DFT results

Calculations on α-rhombohedral B with AM05 yield an average volume per atom of 7 A^3/atom. Experiment gives it a volume of 7.32 Å³/atom (diffraction).
With rev-vdW-DF2, we obtain for PbSnSe2 (space group R3m) a density ρ of 5.968 g/cm³, a mean nearest-neighbor separation of 2.826 Å, a cell length a of 4.072 Å, a length of lattice vector c of 28.12 Å and a ⟨d⟩ from the Sn site to its 4 NNs of 2.959 Å.
With MACE-MPA-0 (machine-learned potential), we obtain for CoTe (space group P6_3/mmc) ((0001) biaxial strain, ε = +0.75%) a strain-induced change in total energy of 1.330 meV per atom and a half-trace of the in-plane stress tensor (compression negative) of 1.589 GPa.
Calculations on HfSiO4 (space group Cmmm) with MACE-MPA-0 (machine-learned potential) yield an average volume per atom of 10 A^3/atom. Experimentally, HfSiO4 (I41/amd) has a volume of 10.73 Å³/atom (diffraction).